[PET-OMat-S (machine-learned potential)] HfAl5 (Cmmm) (remark: without LO-TO splitting): highest optical phonon frequency at Γ = 302 cm^-1
[PET-MAD-S 1.6 (machine-learned potential)] GaAlB2P4 (Amm2), -1% (001) biaxial strain (remark: without LO-TO splitting): highest optical phonon frequency at Γ = 696 cm^-1
[DFT-PBEsol] monoclinic zirconium oxide (remark: without LO-TO splitting): highest optical phonon frequency at Γ = 738 cm^-1; vs lab value: highest zone-centre phonon = 753 cm⁻¹ (monoclinic, powder, Raman spectroscopy)
[PET-OMAD-S (machine-learned potential)] Sn3Ge4C (P3m1), uniaxial [0001] strain of +2% (remark: without LO-TO splitting): highest optical phonon frequency at Γ = 559 cm^-1
[DFT-r2SCAN] Pt5Ge (C2/m) (remark: without LO-TO splitting): highest optical phonon frequency at Γ = 246 cm^-1
[DFT-HSE06] Mo2Ti3Mn (R-3m), on the lattice of Ta2Ti3Mn (remark: without LO-TO splitting): highest optical phonon frequency at Γ = 390 cm^-1
[rVV10] TiF (R-3m), +1% biaxial strain in the (0001) plane (remark: without LO-TO splitting): highest optical phonon frequency at Γ = 503 cm^-1
[DFT-PBEsol] Ta2Nb2CN (P-3m1) (remark: without LO-TO splitting): highest optical phonon frequency at Γ = 662 cm^-1
[DFT-PBEsol] Na2MgC2O6 (R-3m) (remark: without LO-TO splitting): highest optical phonon frequency at Γ = 1465 cm^-1
[HSEsol] rock-salt ZrC (Fm-3m), -1% uniaxial strain along [111] (remark: without LO-TO splitting): highest optical phonon frequency at Γ = 434 cm^-1; vs lab value: unstrained ZrC (Fm-3m): zone-centre TO phonon = 13 THz (zone-centre optical mode, TO and LO not distinguished)
[PET-MAD-S 1.6 (machine-learned potential)] MgAg2GeO4 (I-4) (remark: without LO-TO splitting): highest optical phonon frequency at Γ = 756 cm^-1
[DFT-r2SCAN] KRbAg2O4 (Amm2), under 2.5 GPa (remark: without LO-TO splitting): highest optical phonon frequency at Γ = 608 cm^-1